Calculated properties

formula & space group & case & method & calculated smallest direct gap [eV] & experiment \\
\hline
Li$_2$BaGeO$_4$ & I$\bar{4}$2m & - & DD-r2SCANH & 7.367 & - \\
CsK$_2$Bi & Fm$\bar{3}$m & - & HSEsol & 0.849 & - \\
Sr$_2$SeH$_2$ & I4/mmm & shear strain of +6.75% between the [110] and [001] directions & PBE0 & 3.990 & - \\
NaCaLuH$_6$ & P$\bar{6}$ & - & HSE06 hybrid DFT & 4.784 & - \\
cinnabar mercury(II) telluride & - & - & AM05 & 0.628 & HgTe (F-43m): band gap = 0 eV (a semimetal, at an unstated temperature) \\
ε-indium(II) selenide & - & - & r2SCANh & 1.294 & band gap = 1.31 eV (4 K, near-band-edge photoluminescence peak) \\
YAsO$_3$ & R3m & in the InAsO$_3$ lattice & DFT (PBEsol) & 4.437 & - \\
TiIrZnAl & F$\bar{4}$3m & - & GW (G₀W₀@r2SCAN) & 1.115 & - \\
InAl$_4$P$_5$ & I$\bar{4}$ & - & DFT (PBEsol) & 1.989 & - \\
KLuTe$_2$ & R$\bar{3}$m & - & HSE12s & 3.176 & - \\
CaAu2SiSTe3 & Cm & - & GW (G₀W₀@r2SCAN) & 1.359 & - \\
InAl$_3$PAs$_3$ & Pmm2 & -2% uniaxial deformation along [010] & DD-r2SCANH & 2.156 & - \\